rutile hafnium oxide, +3% uniaxial deformation along [110], cell otherwise fixed by LDA → calculated Eg^dir 3.679 eV [experiment: unstrained HfO2 (monoclinic, P21/c): smallest direct gap = 5.61 eV (powder, 300 K, diffuse reflectance)]
monoclinic magnesium zinc chloride Mg2ZnCl6 (C2/m) by PBE0@PBE → calculated Eg^dir 6.970 eV
CuPt-ordered Ga2PAs (R3m), uniaxially strained by +3% along [0001] by GW (G0W0 from PBE) → calculated Eg^dir 1.240 eV [experiment: GaP0.5As0.5 (alloy, F-43m): smallest direct gap = 2.04 eV (polycrystal, 1e+17 carriers per cm³, 300 K, electroreflectance)]
WMoS3Se (P3m1) by HSE → calculated Eg^dir 1.512 eV